r2SCAN predicts that monoclinic AgSSb [C2/m] (6 GPa) has a longest Sb bond length in the first coordination shell of 2.484 angstrom and a volume change of -13.12 %.

PBEsol gives hexagonal Ag$_3$CaZn$_2$ [P6/mmm] a ρλ figure of merit for basal-plane transport of 14.44 10⁻¹⁶ Ω m², a c-axis resistivity–mean free path product of 8.161 10⁻¹⁶ Ω m², a Poisson's ratio (Hill) of 0.320, a longitudinal sound velocity v$_l$ (polycrystalline) of 4.183 km s⁻¹, a transverse elastic wave velocity in the polycrystal of 2.151 km s⁻¹ and a Debye temperature derived from elastic moduli of 269.0 K.

r2SCAN+D3(BJ)-ATM predicts that orthorhombic ordered HgSe$_{0.5}$S$_{0.5}$ [Cmmm] has a mixing enthalpy with respect to P42/mnm HgS and P42/mnm HgSe of 1.944 meV/atom.

AM05 predicts that orthorhombic InPdTi [Cmcm] has a calculated band gap of 0.00 eV.

PBEsol gives tetragonal Cu$_2$Ti$_3$ [I4/mmm] (4 GPa) a volume of 14.0 A^3/atom.

GFN1-xTB (tight binding) predicts that SnGe [Pmna] (+2% uniaxial strain along [010], other dimensions held) has a frequency of the lowest Γ-point optical mode (negative values denote imaginary frequencies) of 14.73 1/cm.

HSE06 predicts that Ba10LaEu [I4/mmm] has a volume of 62.5 A^3/atom.

r2SCAN predicts that cubic potassium tetrahydrogallate [F$\bar{4}$3m] has a frequency of the lowest Γ-point optical mode (negative values denote imaginary frequencies) of -190.0 1/cm, a mean electronic dielectric constant ε$_∞$ of 2.599, a long-wavelength index of refraction (isotropic average) of 1.612 and a signed birefringence (n$_ε$ − n$_ω$) of 0.000.

TASK gives tetragonal As$_2$BiCsZn$_4$ [P4/mmm] a calculated E$_g$^dir of 0.363 eV.

Experiment gives SiSe2 (Ibam) a highest zone-centre phonon of 515 cm⁻¹ (bulk chain structure of edge-sharing tetrahedra, Raman). HSE06+D3 gives SiSe2 [Ibam] (remark: without LO-TO splitting) an ω$_{max}$(Γ) of 524 1/cm.

PBEsol gives hexagonal Al$_3$Nb$_2$Ru [P6$_3$/mmc] a volume of 15.2 A^3/atom.

r2SCAN+SOC gives monoclinic Ge$_4$TiV [C2/m] a volume of 15.3 A^3/atom.

HSE06 predicts that rhombohedral CdLi$_4$N$_2$ [R$\bar{3}$m] has a calculated band gap of 1.42 eV.

PET-OMat-S (machine-learned potential) gives delta-Al$_3$Pd$_2$ [P$\bar{3}$m1] ((11$\bar{2}$0) biaxial strain, ε = +2%) a frequency of the lowest Γ-point optical mode (negative values denote imaginary frequencies) of 125.1 1/cm.

PBEsol predicts that LaHf2Zn3In6 [C2/m] has a frequency of the lowest Γ-point optical mode (negative values denote imaginary frequencies) of 48.37 1/cm.

PBEsol gives orthorhombic AgInZr$_2$ [Pmm2] a Poisson's ratio (Hill) of 0.357, a longitudinal sound velocity v$_l$ (polycrystalline) of 4.318 km s⁻¹, a transverse elastic wave velocity in the polycrystal of 2.035 km s⁻¹ and a Debye temperature derived from elastic moduli of 250.1 K.

PBEsol predicts that orthorhombic AsBiHgSn [I2$_1$2$_1$2$_1$] has a volume of 32.5 A^3/atom.

OFR2 predicts that tetragonal Fe$_6$GeZn [P4/mmm] ((001) biaxial strain, ε = +1.6%) has a calculated band gap of 0.00 eV.

HSE06 predicts that orthorhombic hafnium(IV) sulfide [Pca2$_1$] has a frequency of the lowest Γ-point optical mode (negative values denote imaginary frequencies) of 72.03 1/cm.

r2SCAN gives rhombohedral ordered Ga$_{1.5}$In$_{0.5}$S$_3$ [R3] an effective mass of electrons of 0.10 m_0.

rVV10 predicts that tetragonal ordered Mo$_{0.5}$W$_{0.5}$S$_3$ [P4cc] has a volume of 24.7 A^3/atom.

r2SCAN gives tetragonal ordered GaAs$_{0.25}$P$_{0.25}$Sb$_{0.5}$ [I$\bar{4}$] (uniaxial [100] strain of +1%) a volume of 25.0 A^3/atom.

r2SCAN gives rhombohedral O$_2$PbV [R$\bar{3}$m] (uniaxial [1$\bar{1}$00] strain of +1%) a magnetic moment per atom of 0.46 μB per atom.

MACE-MPA-0 (machine-learned potential) predicts that trigonal Co$_2$Ge$_2$TiZn [P$\bar{3}$m1] has a frequency of the lowest Γ-point optical mode (negative values denote imaginary frequencies) of 59.70 1/cm.